DFT results

## Au1 Cs5 O2 Se1 (No. 123)
HSE06 results
theoretical band-gap energy: 2.29 eV

## C1 Cu1 N1 O1 (No. 63)
r²SCAN+D3(BJ) results
theoretical band-gap energy: 1.72 eV

## ordered AgBr0.5I0.75Cl0.75 (No. 8)
HISS results
theoretical band-gap energy: 0.00 eV

## Ag1 Al1 Sc2 (No. 123), lattice parameters set to Sc2CuAl values
PBEsol results
theoretical band-gap energy: 0.00 eV

## scheelite HfGeO4
optB88-vdW results
theoretical band-gap energy: 4.38 eV

## ordered In0.75Al0.25As (No. 156), biaxial ε_∥ = -0.75%, (0001) plane
HSE06 results
theoretical band-gap energy: 0.84 eV

## Ge1 Li1 P1 (No. 160)
HSE06 results
theoretical band-gap energy: 0.87 eV

## Ca2 O8 Sn3 (No. 12), uniaxial [010] strain of +2%, laterally clamped
DD-r²SCANH results
theoretical band-gap energy: 5.58 eV

## Cs2RbKCl3F (Pm)
PBEsol results
theoretical band-gap energy: 4.87 eV

## Rb2LiIrBr6 (P-3m1), -2.4% biaxial strain in the (11-20) plane
HSE06 results
theoretical band-gap energy: 3.08 eV

## Al1 Ga2 N1 P2 (No. 119), -3% uniaxial strain parallel to [001]
LDA results
theoretical band-gap energy: 0.86 eV

## Se3 Ti2 (No. 167), biaxial ε_∥ = +1%, (0001) plane
HISS results
remark: doubtful
theoretical band-gap energy: 1.54 eV

## Bi1 O4 Ta1 (No. 88)
HISS+SOC results
theoretical band-gap energy: 4.54 eV
experiment: Bi1 O4 Ta1 (P-1): band gap = 2.77 eV (powder, UV-visible diffuse reflectance)

## Hf1 In4 Sc3 (No. 139)
HSE06 results
theoretical band-gap energy: 0.00 eV

## Se3 Sn1 Te2 Zn4 (No. 8)
PBEsol+D3 results
theoretical band-gap energy: 1.14 eV

## rock salt MgSe
PBEsol+D3 results
theoretical band-gap energy: 1.81 eV
experiment: MgSe (zincblende, F-43m): band gap = 4.0 eV